First-principles data

Within r²SCAN, NbSi (space group Cmmm, orthorhombic) (remark: without LO-TO splitting) is found to have a highest Γ-point phonon frequency of 410 cm-1.
Mn₃CoNi₄ (space group Cmmm, orthorhombic) was studied in MACE-MPA-0 (machine-learned potential) (remark: doubtful: it relaxed to a cell whose proportions differ from the given one's by over 8%; without LO-TO splitting), where its highest Γ-point phonon frequency equals 270 cm-1.
HfSSe (space group P2₁/m, monoclinic) (under uniaxial strain of -0.8% in the [001] direction) was studied in SevenNet-l3i5+D3(BJ) (machine-learned potential) (remark: without LO-TO splitting), where its highest Γ-point phonon frequency equals 315 cm-1.
Within GGA-PBEsol, Ni₇Pd (space group Fm3̄m, cubic) (remark: without LO-TO splitting) is found to have a highest Γ-point phonon frequency of 321 cm-1.
antifluorite lithium oxide (under biaxial strain of +3.6% in the (110) plane, other dimensions fixed) was studied in PBE+D3 (remark: without LO-TO splitting), where its highest Γ-point phonon frequency equals 527 cm-1. Experimentally, unstrained Li2O (antifluorite, Fm-3m) has a highest zone-centre phonon of 520 cm⁻¹ (powder, Raman spectroscopy).
CsRbAgInF₆ (space group F4̄3m, cubic) was studied in PET-MAD-S 1.6 (machine-learned potential) (remark: without LO-TO splitting), where its highest Γ-point phonon frequency equals 507 cm-1.
Within LDA, niobium phosphide (space group I4₁md, tetragonal) (remark: without LO-TO splitting) is found to have a highest Γ-point phonon frequency of 396 cm-1. Measurements on it find a highest zone-centre phonon of 389.2 cm⁻¹ (non-centrosymmetric body-centred tetragonal (NbAs type), single crystal, 300 K, polarized micro-Raman).
Within PET-MAD-S 1.6 (machine-learned potential), InGaAl2Sb4 (space group Cm) (remark: without LO-TO splitting) is found to have a highest Γ-point phonon frequency of 311 cm-1.
Within LDA, YScN₂ (space group I4₁/amd, tetragonal) (remark: without LO-TO splitting) is found to have a highest Γ-point phonon frequency of 493 cm-1.
Within PET-OMat-S (machine-learned potential), Co₃Pd₃In₂Sb₂ (space group Pmm2, orthorhombic) (remark: without LO-TO splitting) is found to have a highest Γ-point phonon frequency of 298 cm-1.
La2FeTiO6 (space group P4/mmm) was studied in CHGNet 0.3.0 (machine-learned potential) (remark: without LO-TO splitting), where its highest Γ-point phonon frequency equals 618 cm-1.
Within EAM (force field), MgAg2 (space group Cmcm) (at 4 GPa) (remark: without LO-TO splitting) is found to have a highest Γ-point phonon frequency of 327 cm-1.